{"formula": "Al2BiGaO6", "sg": "Pm", "xc": "DFT-PBEsol", "V/N [A^3/atom]": 11.3}
{"formula": "SiO2", "sg": "P1", "case": "+1% biaxial strain in the (001) plane", "xc": "DFT-PBEsol", "V/N [A^3/atom]": 17.4, "measured": "unstrained SiO2 (P1): volume = 14.74 Å³/atom (diffraction)"}
{"formula": "LiHNb2O6", "sg": "R3", "case": "at 6 GPa", "xc": "WC", "V/N [A^3/atom]": 9.3}
{"formula": "Ti2SnPb3O9", "sg": "Pm", "xc": "DFT-PBEsol", "V/N [A^3/atom]": 12.9}
{"formula": "ordered Mg0.5Zn0.5O", "sg": "P3m1", "xc": "DFT (LDA)", "V/N [A^3/atom]": 11.5}
{"formula": "Ti", "sg": "Im-3m", "xc": "DFT-PBE", "V/N [A^3/atom]": 17.2, "measured": "volume = 17.68 Å³/atom (298 K, diffraction)"}
{"formula": "rock-salt InP", "sg": "Fm-3m", "xc": "MACE-MPA-0 (machine-learned potential)", "V/N [A^3/atom]": 21.1, "measured": "InP (F-43m): volume = 25.03 Å³/atom (diffraction)"}
{"formula": "CuBaP", "sg": "P63/mmc", "case": "at 1 GPa", "xc": "DFT-PBEsol", "V/N [A^3/atom]": 22.4}
{"formula": "TaInO3", "sg": "R32", "xc": "CHGNet 0.3.0 (machine-learned potential)", "V/N [A^3/atom]": 15.2}
{"formula": "SnGeSi", "sg": "Imm2", "case": "+3% uniaxial strain along [100]", "xc": "PET-OMAD-S (machine-learned potential)", "V/N [A^3/atom]": 25.6}
{"formula": "V2K4O7", "sg": "C2/m", "xc": "PBE+U", "V/N [A^3/atom]": 18.5}
{"formula": "ilmenite-type SnMgO3", "sg": "R-3", "case": "at 2.5 GPa", "xc": "DFT-r2SCAN", "V/N [A^3/atom]": 11.1}